Computed values

La2Pd3PtGa3Al3 (P3m1) by revTPSS → electronic density of states near the Fermi level (within about 0.4 eV) 0.428 states/eV per atom
MgGeO3 (100) (C2/m), 12.4 Å film by RPBE → E_surf 0.2 J/m^2
InGaSSe, two-dimensional structure by DFT-HSE06 (remark: doubtful) → CBM depth below vacuum 3.5 eV
GeSi3C3Sn (Cm) by DFT-PBEsol (remark: doubtful) → shear modulus (VRH average) 104.3 GPa, E_Hill 254.0 GPa, Poisson's ratio ν_H in the Hill approximation 0.217, empirically estimated Vickers hardness 15.76 GPa, polycrystalline longitudinal elastic wave velocity v_l 7.858 km/s, polycrystalline transverse sound velocity 4.723 km/s
Si6C5Ge (Pmm2) by DFT-PBEsol → electronic density of states near the Fermi level (within about 0.4 eV) 0.085 states/eV per atom
Sn3SiGe4 (P3m1), Sn_Si^0 defect, 32-atom cell by optB88-vdW → electronic density of states near the Fermi level (within about 0.4 eV) 0.095 states/eV per atom
LiMg2 (10-10) (P-3m1), 10.9 Å film by DFT-PBE → electronic density of states near the Fermi level (within about 0.2 eV) 0.466 states/eV per atom
3C-SiC (F-43m), Ga substituting for Si, 1 in 27 by DFT-HSE06 → calculated largest E_g near the Fermi energy 2.034 eV, calculated HOMO-LUMO energy gap ΔE_HL 0.000 eV [expt.: undoped SiC (β, sphalerite, F-43m): band gap 2.3 eV (298 K)]
CePt2Si2 (100) (P4/nmm), 4.2 Å film by SevenNet-l3i5 (machine-learned potential) → E_surf 1.2 J/m^2
ZnGa2S4, (101)-oriented slab, about 9 Å thick (on the ordered crystal's own axes), with Te for the outermost S by DFT-PBEsol → average nearest-neighbor distance ⟨d_NN⟩ 2.297 Å, thickness d from the bottommost to the topmost atom 9.300 Å, d_NN between a substituted site and the rest of the film 2.465 Å
ScTaC2 (R-3m), neutral Ta vacancy, 28-atom cell, from the pure elements by DFT-PBEsol → formation enthalpy 9.7 eV
SrCaO2 (P-6m2), (11-20) surface, 6.8 Å film by DFT-PBE (remark: doubtful: it includes the strain energy of another functional's geometry) → E_surf 1.0 J/m^2
NiFe (10-10) (R-3m), 4.4 Å film by DFT (LDA) → vacuum work function 4.7 eV
wurtzite MgTe (11-20), 11.4 Å film by HSE06@PBE → CBM depth below vacuum 2.9 eV
Hf3ZrO8 (P-4m2), Bi_Hf defect (site 1 of 2), 16.7% Bi by DFT-PBE (remark: doubtful) → total spin moment m_s of the cell 0.263 μ_B, max. atomic spin moment m_s 0.054 μ_B
Co (001) (Fd-3m), 7.6 Å film by DFT-PBEsol → vacuum work function 3.6 eV [expt.: Co (P63/mmc): work function 5 eV (UPS)]
Zr3NbC4 (R-3m), (11-20) surface, 6.6 Å film by DFT (LDA) (remark: doubtful: it includes the strain energy of another functional's geometry) → E_surf 3.6 J/m^2
Cu2Ag4GaSn (Amm2) by DFT (LDA) (remark: doubtful: it includes the strain energy of another functional's geometry) → mixing energy relative to Cu6GaSn and Ag6GaSn in the P-6m2 structure 53.18 meV atom⁻¹
MoN (P63/mmc), (11-20) surface, 7.0 Å film by DFT-PBE → vacuum work function 4.3 eV [expt.: MoN (phase not stated): work function 5.33 eV (capacitor top electrode material)]
Ti2Sn2S7Se (P3m1), neutral Sn-on-Ti antisite (next to 6 S), 36-atom cell, from the pure elements by PBE+D3(BJ) → formation enthalpy 2.9 eV
MgPbC2N4 (C2/m), V_C^0 defect, 32-atom cell, from the pure elements by MACE-MPA-0 (machine-learned potential) → formation enthalpy 1.6 eV
ZnSe (110), 14.2 Å film by Stillinger-Weber (force field) → E_surf 1.0 J/m^2 [expt.: surface energy 0.6 J/m² ((110) face, fracture energy, fracture experiments)]
Sb2Sn2O7 (Fd-3m) by BLYP → harmonic mean of the directional hole effective masses 2.723 m_e
MgGa2GeN4 (I-4), V_Mg^0 defect, 40-atom cell, from the pure elements by r2SCAN+D3(BJ)-ATM → formation enthalpy 6.9 eV
PtCuAl2 (P4/mmm), Pt_Cu^0 defect, 32-atom cell, from the pure elements by PET-OMAD-S (machine-learned potential) → formation enthalpy -1.4 eV
In4SeS3 (Pm) by PET-MAD-S 1.6+D3(BJ) (machine-learned potential) → formation energy from the elements -0.7 eV per atom
B2PSb (11-20) (P3m1), 3.5 Å film by DFT-PBE → E_surf 0.7 J/m^2
In2GaAl2P5 (R3m) by SevenNet-0 (machine-learned potential) → lowest zone-center optical phonon frequency (negative if imaginary) 42.50 1/cm
HfZrN (100) (Cmmm), 15.0 Å film by AM05 → vacuum work function 2.9 eV
Na3Sb (Cmcm), under -1.2% of biaxial strain in the (11-20) plane by DFT-r2SCAN → calculated largest E_g near the Fermi energy 1.055 eV, calculated HOMO-LUMO energy gap ΔE_HL 1.055 eV [expt.: Na3Sb (hexagonal, P63/mmc): band gap 1.1 eV (n-type photocathode)]
Co2CrSi Heusler alloy, Sn_Si defect, 1 in 8 by DFT-r2SCAN → electronic density of states near the Fermi level (within about 0.4 eV) 0.435 states/eV per atom, total spin moment m_s of the cell 32 μ_B, max. atomic spin moment m_s 2.177 μ_B
Nb3AlC2 (P63/mmc), V_Al^0 defect, 48-atom cell by DFT-PBEsol → electronic density of states near the Fermi level (within about 0.4 eV) 0.353 states/eV per atom